DFT results

| crystal | symmetry | case | functional | remark | result | lab value |
|---|---|---|---|---|---|---|
| cubic MoAl$_{2}$ | Fm$\bar{3}$m | - | DFT (r2SCAN) | doubtful | softest optical mode frequency at q = 0 (negative if unstable) 273.8 cm⁻¹ | - |
| trigonal CdSiP$_{2}$ | P3m1 | lattice fixed to that of GeSiP$_{2}$ | rVV10 | - | mean nearest-neighbour distance 2.396 angstrom; mean Cd-site bond distance (CN = 3) 2.694 angstrom | - |
| tetragonal GeInSbS$_{4}$ | I$\bar{4}$m2 | - | DFT (LDA) | - | density of states within about 0.2 eV of the Fermi energy 0.152 states/eV per atom | - |
| trigonal ordered Hf$_{0.5}$Zr$_{0.5}$S$_{0.5}$Se$_{1.5}$ | P3m1 | (0001) plane strained biaxially by +1.5%, remaining dimensions unchanged | PBE+D3(BJ) | - | mean nearest-neighbour distance 2.645 angstrom; smallest first-neighbour distance of hafnium 2.676 angstrom; longest center-to-vertex distance in the Hf coordination polyhedron 2.676 angstrom | - |
| hexagonal diamond Si | - | -1% (10$\bar{1}$0) biaxial strain | DFT-PBE | doubtful: the gap is so narrow that the bands may be inverted | effective mass of electrons 0.28 m0 | unstrained Si (phase not stated): electron mass = 0.19 m_e (light electrons (smaller of two masses)) |
| MgZn3O4 | P3m1 | -2.4% biaxial strain in the (11-20) plane | PET-OMat-S (machine-learned potential) | without LO-TO splitting | highest phonon wavenumber at q = 0 (without LO–TO splitting) 582 cm⁻¹ | - |
| TiTaAl2 | Cmmm | - | DFT (LDA) | - | V/N 15.6 Å^3/atom | - |
| hexagonal InBNAs | P$\bar{6}$m2 | - | HSE06@PBE | - | calculated band-gap energy 1.23 eV | - |
| tetragonal VWO$_{5}$ | I4mm | - | LAK | - | density of states within about 0.2 eV of the Fermi energy 0.326 states/eV per atom | - |
| In2Ga3AlN6 | P3m1 | +1.6% biaxial strain in the (11-20) plane | DFT-PBE | - | strain perpendicular to the (11$\bar{2}$0) plane -1.012 % | - |
| orthorhombic InB$_{5}$N$_{3}$P$_{3}$ | Amm2 | - | PBEsol+D3 | - | calculated band-gap energy 0.37 eV | - |
| ordered Hf$_{0.5}$Ti$_{0.5}$SeTe | - | 2D sheet, -1% in-plane biaxial strain | DFT-PBE | - | mean nearest-neighbour distance 2.664 angstrom; z$_{max}$ − z$_{min}$ of the atomic positions 3.391 angstrom; smallest first-neighbour distance of selenium 2.570 angstrom; longest center-to-vertex distance in the Se coordination polyhedron 2.638 angstrom | - |
| ZnCdO2 | Cm | -1% biaxial strain in the (010) plane | DFT-PBE | - | cell length a 12.42 angstrom; b lattice parameter 3.481 angstrom; c lattice constant 5.983 angstrom; density 6.092 g/cm3; mean nearest-neighbour distance 2.046 angstrom; smallest first-neighbour distance of zinc 1.969 angstrom | - |
| MnSb$_{2}$F$_{12}$ | - | 2D sheet | HSE03 | - | magnetic moment 0.33 μ_B/atom | - |
| SnSi7 | P-4m2 | - | GFN1-xTB (tight binding) | - | Hill shear modulus 38.95 GPa; Young's modulus (Voigt–Reuss–Hill average) 100.8 GPa; C$_{11}$ 140.9 GPa; C$_{12}$ 39.58 GPa; C$_{13}$ 62.74 GPa; C$_{33}$ 123.2 GPa | - |
| MoN | P63/mmc | +1.6% biaxial strain in the (0001) plane | DFT-PBEsol | - | strain perpendicular to the (0001) plane -0.886 % | - |
| ilmenite-type LiAsO$_{3}$ | R$\bar{3}$ | (0001) plane strained biaxially by +1.6%, remaining dimensions unchanged | GW (G₀W₀@PBE) | - | calculated E$_{g}$ (direct) 5.744 eV | - |
| CuAgCl2 | P-4m2 | - | DFT-PBE | - | effective mass of electrons 0.20 m0 | - |
| hexagonal HgSn$_{3}$ | P6$_{3}$/mmc | - | DFT (r2SCAN) | - | V/N 26.4 Å^3/atom | - |
| wurtzite GaSb | - | - | DFT-PBE | without LO-TO splitting | highest phonon wavenumber at q = 0 (without LO–TO splitting) 213 cm⁻¹ | GaSb (F-43m): highest zone-centre phonon = 226 cm⁻¹ (by Raman scattering, on a bulk sample) |
| cubic Pr$_{3}$GaC | Pm$\bar{3}$m | - | WC | - | calculated band-gap energy 0.00 eV | - |
| Ge2SiN4 | Cc | -1% biaxial strain in the (001) plane | PBE+D3(BJ) | - | effective mass of electrons 0.30 m0 | - |
| tetragonal HfGeO$_{4}$ | P$\bar{4}$m2 | - | DFT-PBE | doubtful | orientationally averaged effective hole mass (harmonic average) 1.673 m0 | - |
| chalcopyrite ZnSnSb$_{2}$ | - | +1.6% uniaxial deformation along [001], cell otherwise fixed | BLYP+D3 | doubtful: the differences between the cells may be largely numerical noise or rounding | softest optical mode frequency at q = 0 (negative if unstable) 43.98 cm⁻¹ | - |